formula & space group & case & theory & result & expt. \\
\hline
Ge2N8Si3Sn & No. 6 & - & PBE & lowest optical phonon at the zone centre (negative if imaginary) 91.07 cm⁻¹; mean electronic relative permittivity 5.032; long-wavelength refractive index (mean over directions) 2.243 & - \\
B3 OZn & - & +3% uniaxial strain along [111], other dimensions held & PET-OMat-S (machine-learned potential) & lowest optical phonon at the zone centre (negative if imaginary) 335.5 cm⁻¹ & - \\
Li2LaCd & Fm-3m & - & PBE & lowest optical phonon at the zone centre (negative if imaginary) 74.45 cm⁻¹ & - \\
HgSeTeZn & No. 3 & - & PBEsol & lowest optical phonon at the zone centre (negative if imaginary) 21.46 cm⁻¹ & - \\
AsBiGa2 & No. 115 & -1.5% biaxial strain in the (110) plane & PBE & lowest optical phonon at the zone centre (negative if imaginary) 44.04 cm⁻¹ & - \\
BaLiP & No. 189 & +1.6% biaxial strain in the (0001) plane & PBEsol & lowest optical phonon at the zone centre (negative if imaginary) 66.63 cm⁻¹ & - \\
GaN2Y & No. 141 & - & LDA & lowest optical phonon at the zone centre (negative if imaginary) -247.0 cm⁻¹ & - \\
rocksalt NTi & No. 225 & +1.5% uniaxial strain along [110], other dimensions held & PET-OMAD-S (machine-learned potential) & lowest optical phonon at the zone centre (negative if imaginary) 514.3 cm⁻¹ & - \\
BCuS2 & No. 122 & -2.4% biaxial strain in the (001) plane & PBEsol & lowest optical phonon at the zone centre (negative if imaginary) 106.9 cm⁻¹; mean electronic relative permittivity 8.700; long-wavelength refractive index (mean over directions) 2.950 & - \\
CdGaO8Sc3Zn & No. 160 & - & PBEsol & lowest optical phonon at the zone centre (negative if imaginary) 108.0 cm⁻¹ & - \\
CoCu3Ni2 & No. 8 & - & EAM (force field) & lowest optical phonon at the zone centre (negative if imaginary) 108.6 cm⁻¹ & - \\
Br6Cs3Lu & No. 225 & - & PET-OMAD-S (machine-learned potential) & lowest optical phonon at the zone centre (negative if imaginary) -50.93 cm⁻¹ & - \\
CrTa & No. 65 & - & PBEsol & lowest optical phonon at the zone centre (negative if imaginary) 213.9 cm⁻¹ & - \\
SiGe & Pmma & +1.2% biaxial strain in the (100) plane & GFN1-xTB (tight binding) & lowest optical phonon at the zone centre (negative if imaginary) 85.87 cm⁻¹ & - \\
Pb2TiRuO6 & I4/m & - & SevenNet-l3i5 (machine-learned potential) & lowest optical phonon at the zone centre (negative if imaginary) -28.71 cm⁻¹ & - \\
Hf2N4WZr & No. 10 & - & PET-OMat-S (machine-learned potential) & lowest optical phonon at the zone centre (negative if imaginary) -111.8 cm⁻¹ & - \\
corundum-type Ga2O3 & - & - & PBE & lowest optical phonon at the zone centre (negative if imaginary) 143.5 cm⁻¹; mean electronic relative permittivity 4.487; long-wavelength refractive index (mean over directions) 2.118; birefringence (extraordinary less ordinary index) -0.027 & electronic permittivity 3.69 (α, corundum); Ga2O3 (R-3c): refractive index 2.01 (film, 269 nm, at 633 nm, spectroscopic ellipsometry) \\
Lu & No. 194 & -2.25% uniaxial strain along [0001], other dimensions held & PBE & lowest optical phonon at the zone centre (negative if imaginary) 72.92 cm⁻¹ & - \\
NiAs-type CrSb & No. 194 & - & MACE-MPA-0 (machine-learned potential) & lowest optical phonon at the zone centre (negative if imaginary) 118.9 cm⁻¹ & - \\
LiCaSn & P63/mmc & - & PET-OMAD-S (machine-learned potential) & lowest optical phonon at the zone centre (negative if imaginary) 55.90 cm⁻¹ & - \\
Al2CTe & No. 160 & - & PBEsol & lowest optical phonon at the zone centre (negative if imaginary) 108.2 cm⁻¹ & - \\
PbZn2PAs & P4mm & - & PET-OMAD-S (machine-learned potential) & lowest optical phonon at the zone centre (negative if imaginary) 33.51 cm⁻¹ & - \\
Ru2Si10W3 & No. 12 & - & PET-OMat-S (machine-learned potential) & lowest optical phonon at the zone centre (negative if imaginary) 101.4 cm⁻¹ & - \\
ClHNi4 & No. 10 & - & PET-OMat-S (machine-learned potential) & lowest optical phonon at the zone centre (negative if imaginary) 52.42 cm⁻¹ & - \\
half-Heusler PtSbY & - & - & r2SCAN+SOC & lowest optical phonon at the zone centre (negative if imaginary) 126.4 cm⁻¹ & - \\
Al2PSb & No. 160 & -0.8% biaxial strain in the (11-20) plane & PET-OMAD-S (machine-learned potential) & lowest optical phonon at the zone centre (negative if imaginary) 66.74 cm⁻¹ & - \\
Sb2SnZn & No. 115 & - & r2SCAN+SOC & lowest optical phonon at the zone centre (negative if imaginary) 47.68 cm⁻¹ & - \\
S6Se4W5 & No. 8 & - & GFN1-xTB (tight binding) & lowest optical phonon at the zone centre (negative if imaginary) 63.43 cm⁻¹ & - \\
ZrO2 & P42/nmc & -3.6% biaxial strain in the (001) plane & CHGNet 0.3.0 (machine-learned potential) & lowest optical phonon at the zone centre (negative if imaginary) 143.0 cm⁻¹ & - \\
AlInN2 & R-3m & - & PBEsol & lowest optical phonon at the zone centre (negative if imaginary) 184.3 cm⁻¹; mean electronic relative permittivity 7.349 & - \\
MoNb3Si8 & No. 10 & - & PET-OMAD-S (machine-learned potential) & lowest optical phonon at the zone centre (negative if imaginary) 144.4 cm⁻¹ & - \\
B20 RuSi & - & +3% biaxial strain in the (001) plane, other dimensions held & PET-MAD-S 1.6 (machine-learned potential) & lowest optical phonon at the zone centre (negative if imaginary) 132.7 cm⁻¹ & - \\